DFT results

When Ta1 W5 (space group Cmmm, #65) is calculated with GGA-PBEsol, the mass per unit volume is 19.10 g cm⁻³, the ⟨d<sub>NN</sub>⟩ is 2.737 Å, the lattice parameter along the a axis is 4.487 Å, the b lattice parameter is 9.517 Å, the c is 4.480 Å and the mean distance between the tungsten site and the 8 closest atoms is 2.745 Å.

We ran r²SCAN on Hf1 O1 Sc2 W1 (space group P4/mmm, #123) (remark: doubtful) and found that its c is 4.522 Å.

We ran optB88-vdW on Cd1 Pb1 Te2 (space group Pmc2<sub>1</sub>, #26) (remark: doubtful: it includes the strain energy of another functional's geometry) and found that its formation energy per atom is -0.3 eV per atom.

When K3ClBr2 (space group P-3m1) (at 2 GPa) is calculated with r2SCAN+D4, the lowest optical phonon frequency at Γ (imaginary shown as negative) is 72.38 cm⁻¹, the mean electronic dielectric constant ε<sub>∞</sub> is 2.503, the n<sub>avg</sub> (long-wavelength limit, mean over directions) is 1.582 and the double refraction (n<sub>e</sub> − n<sub>o</sub>) is -0.002.

We ran PET-OMAD-S (machine-learned potential) on Cu1 Ga1 Zn2 (space group Pmm2, #25) and found that its atomic volume is 14 Å^3/atom.

When Al1 As1 In4 N4 (space group Imm2, #44) is calculated with GGA-PBEsol, the transverse elastic wave velocity in the polycrystal is 2.644 km/s and the Debye temperature (elastic) is 346.8 K.

When Zn2Cd4SeTe5 (space group P3m1) (+1.5% biaxial strain in the (0001) plane) is calculated with HSE, the lowest optical phonon frequency at Γ (imaginary shown as negative) is 21.78 cm⁻¹.

When Ba1 P1 Rb1 (space group F-43m, #216) is calculated with PET-OMAD-S (machine-learned potential), the atomic volume is 38 Å^3/atom.

We ran PBE0 on O2 S1 Sb2 (space group C2/c, #15) and found that its theoretical direct band gap is 2.445 eV.

We ran r²SCAN on Cu2 Zn3 (space group P-3m1, #164) (constrained to the Cu<sub>2</sub>Al<sub>3</sub> lattice) and found that its ρλ figure of merit for c-axis transport is 7.787 10⁻¹⁶ Ω m².

We ran PBE0 on Al1 As2 B1 (space group R3m, #160) and found that its theoretical E<sub>gap</sub> is 2.0 eV.

We ran GGA-PBEsol on Ca1 K1 Sb1 (space group P4/nmm, #129) and found that its transverse elastic wave velocity in the polycrystal is 1.832 km/s and its Debye temperature (elastic) is 180.9 K.

We ran r²SCAN on C4 Mo1 Si1 V2 (space group P3m1, #156) (ε<sub>biax</sub> = -1.5% in the (0001) plane) and found that its (0001) out-of-plane strain is 1.383 %.

When Ag1 Au1 Cd1 S4 Si1 (space group I-4, #82) is calculated with HSE, the theoretical E<sub>gap</sub> is 1.7 eV.

We ran HSE on Hg2 Mg1 Te3 (space group I-4m2, #119) and found that its theoretical E<sub>gap</sub> is 0.9 eV.

We ran r2SCAN+rVV10 on Ag1 Co1 Cu1 Ti1 (space group P4mm, #99) (under 2 GPa pressure) and found that its DOS within ~0.2 eV of E<sub>F</sub> is 0.858 states/eV per atom and its mean Fermi speed is 2.373 10⁵ m/s.

We ran PET-OMAD-S (machine-learned potential) on Al4PAs3 (space group R3m) (at 6 GPa) and found that its atomic volume is 21 Å^3/atom.

We ran GGA-PBEsol on Al1 Cu2 In1 O16 W4 (space group C2, #5) and found that its incompressibility is 150 GPa.

We ran r²SCAN on B2 Re1 Ti2 (space group P4/mbm, #127) and found that its atomic volume is 11 Å^3/atom. Experimentally, B2 Re1 Ti2 (P4/mbm) has a volume of 11.09 Å³/atom (diffraction).

We ran GGA-PBEsol on C1 Nb1 Zr2 (space group Cmcm, #63) (ε<sub>biax</sub> = +2% in the (010) plane) and found that its atomic volume is 17 Å^3/atom.

When Cr2 F6 Sr1 (space group P-31m, #162) is calculated with GGA-PBEsol, the formation energy per atom is -2.6 eV per atom.

When silver aluminum sulfide (space group P3m1, #156) is calculated with r²SCAN, the relative total energy (R-3m phase taken as zero) is 19.52 meV atom⁻¹.

When Hg3 Pb3 Se1 Te5 (space group Pmm2, #25) is calculated with r²SCAN, the mass per unit volume is 6.694 g cm⁻³, the ⟨d<sub>NN</sub>⟩ is 2.916 Å, the lattice parameter along the a axis is 4.698 Å, the b lattice parameter is 4.791 Å, the c is 21.39 Å and the mean distance between the lead site and the 4 closest atoms is 3.108 Å.

We ran r²SCAN on As1 Au1 Ge1 (space group R3m, #160) and found that its low-frequency dielectric constant is 13.